DFT results

At the MACE-MPA-0 (machine-learned potential) level, Ga<sub>3</sub>AlAsSb<sub>3</sub> (#8) shows an average volume per atom of 28.2 Å³/atom.

At the vdW-DF3-opt1 level, ScAlWO<sub>6</sub> (#163) shows an average volume per atom of 10.4 Å³/atom.

According to SCAN+rVV10, TiIrRhIn (#119) (-1% biaxial strain in the (001) plane) has an average volume per atom of 15.1 Å³/atom.

According to PET-MAD-S 1.6 (machine-learned potential), LiInP (#164) has an average volume per atom of 21.0 Å³/atom.

At the PBEsol level, Ag<sub>2</sub>O<sub>3</sub> (silver(III) oxide) (#43) shows an average volume per atom of 12.4 Å³/atom. Experimentally, it has a volume of 12.36 Å³/atom (diffraction).

According to PBEsol, La2SbO2 (I4/mmm) has an average volume per atom of 22.2 Å³/atom.

According to r2SCAN, Cu2AlGaCl8 (C2) has an average volume per atom of 25.0 Å³/atom.

According to LDA, CsRbV<sub>2</sub>N<sub>4</sub> (#216) (-1% uniaxial strain along [110]) has an average volume per atom of 17.2 Å³/atom.

At the r2SCAN level, RuIrGa<sub>2</sub> (#123) shows an average volume per atom of 13.6 Å³/atom.

According to PET-OMat-S (machine-learned potential), Mg<sub>2</sub>CdZn<sub>2</sub>O<sub>5</sub> (#160) has an average volume per atom of 13.2 Å³/atom.

According to PBEsol, Cd<sub>2</sub>Be<sub>2</sub>SSe<sub>3</sub> (#156) has an average volume per atom of 21.4 Å³/atom.

At the r2SCAN level, Pd<sub>2</sub>Al<sub>3</sub>Sn (#224) shows an average volume per atom of 18.4 Å³/atom.

At the Stillinger-Weber (force field) level, Cd<sub>2</sub>STe (#115) (+2.4% uniaxial strain along [100]) shows an average volume per atom of 29.4 Å³/atom.

At the r2SCAN level, In<sub>2</sub>GaAlAs<sub>4</sub> (#8) shows an average volume per atom of 25.6 Å³/atom.

According to LDA, Zr<sub>2</sub>NiSb (#38) has an average volume per atom of 18.9 Å³/atom.

According to HSE06, TiTaAu (P4/nmm) has an average volume per atom of 17.2 Å³/atom.